{"compound": "W5Mo2", "space_group": "Fmmm, #69", "method": "DFT (r2SCAN)", "electronic density of states near the Fermi level (within about 0.2 eV) [states/eV per atom]": 0.469}
{"compound": "LaPd5", "space_group": "P6/mmm, #191", "system": "(0001)-plane biaxial strain: +1.5%", "method": "SCAN", "electronic density of states near the Fermi level (within about 0.2 eV) [states/eV per atom]": 0.798, "⟨σ∥⟩ (tension positive) [GPa]": 2.810}
{"compound": "WS3", "space_group": "Imma", "method": "DFT (PBEsol)", "electronic density of states near the Fermi level (within about 0.2 eV) [states/eV per atom]": 0.549}
{"compound": "Li3Pb", "space_group": "Fm-3m, #225", "method": "DFT (PBE)", "electronic density of states near the Fermi level (within about 0.2 eV) [states/eV per atom]": 0.327, "⟨vF⟩ [10⁵ m/s]": 8.214}
{"compound": "RhCuAl4", "space_group": "P4/mmm, #123", "method": "DFT (r2SCAN)", "electronic density of states near the Fermi level (within about 0.2 eV) [states/eV per atom]": 0.427}
{"compound": "TiMo2", "space_group": "Fmmm, #69", "system": "uniaxial ε_[010] = +2%, ε⊥ = 0", "method": "DFT (PBE)", "electronic density of states near the Fermi level (within about 0.2 eV) [states/eV per atom]": 1.076, "⟨vF⟩ [10⁵ m/s]": 4.407, "strain energy Es [meV/atom]": 5.067, "stress along the uniaxial loading direction (positive for tension) [GPa]": 5.638}
{"compound": "WCo2", "space_group": "P-3m1", "system": "on the lattice of WMo2", "method": "PW91", "electronic density of states near the Fermi level (within about 0.2 eV) [states/eV per atom]": 1.514, "spin polarisation in the vicinity of the Fermi level [%]": -43.18, "highest spin moment of any atom [μ_B]": 1.262}
{"compound": "Hf3ZrN4", "space_group": "Cmmm", "method": "r²SCAN+D3(BJ)-ATM", "electronic density of states near the Fermi level (within about 0.2 eV) [states/eV per atom]": 0.311, "arithmetic mean of the Voigt and Reuss shear moduli [GPa]": 164.2, "E_Hill [GPa]": 412.2, "Poisson's ratio (Voigt–Reuss–Hill average)": 0.255, "longitudinal sound speed in the polycrystalline material [km s⁻¹]": 6.408, "transverse acoustic velocity vT in polycrystalline form [km s⁻¹]": 3.673}
{"compound": "MnFeNi6", "space_group": "P4/mmm", "system": "-0.8% biaxial strain in the (001) plane", "method": "WC", "electronic density of states near the Fermi level (within about 0.2 eV) [states/eV per atom]": 0.736, "spin polarisation in the vicinity of the Fermi level [%]": -38.00, "highest spin moment of any atom [μ_B]": 3.250}
{"compound": "HfGa", "space_group": "P-6m2, #187", "method": "DFT (PBEsol)", "electronic density of states near the Fermi level (within about 0.2 eV) [states/eV per atom]": 1.046, "⟨vF⟩ [10⁵ m/s]": 3.988}
{"compound": "Hf3CoPd2Ge3", "space_group": "Amm2", "system": "+2.25% shear strain between [010] and [100]", "method": "DFT (PBE)", "electronic density of states near the Fermi level (within about 0.2 eV) [states/eV per atom]": 0.590, "strain energy Es [meV/atom]": 2.348, "shear stress [GPa]": 2.021}
{"compound": "HfCrN2", "space_group": "Pmm2, #25", "method": "DFT (PBE)", "electronic density of states near the Fermi level (within about 0.2 eV) [states/eV per atom]": 0.244, "⟨vF⟩ [10⁵ m/s]": 2.150}
{"compound": "L12 Fe3Ge", "system": "under uniaxial strain of -1.5% in the [110] direction", "experiment": "unstrained Fe3Ge (Pm-3m): ordered moment 2.2 μB (for Fe, by magnetisation measurements)", "method": "DFT (PBE)", "electronic density of states near the Fermi level (within about 0.2 eV) [states/eV per atom]": 0.715, "⟨vF⟩ [10⁵ m/s]": 2.451, "spin polarisation in the vicinity of the Fermi level [%]": -63.03, "highest spin moment of any atom [μ_B]": 2.155}
{"compound": "Cu2Cl3", "space_group": "R-3c, #167", "method": "DFT-LDA", "electronic density of states near the Fermi level (within about 0.2 eV) [states/eV per atom]": 0.925, "spin polarisation in the vicinity of the Fermi level [%]": -28.75, "highest spin moment of any atom [μ_B]": 0.233}
{"compound": "SnWSe4", "space_group": "P2/m", "system": "at 1 GPa", "method": "DFT (r2SCAN)", "electronic density of states near the Fermi level (within about 0.2 eV) [states/eV per atom]": 0.344}
{"compound": "PtNiSi2", "space_group": "Pmc21, #26", "method": "DFT-LDA", "electronic density of states near the Fermi level (within about 0.2 eV) [states/eV per atom]": 0.256}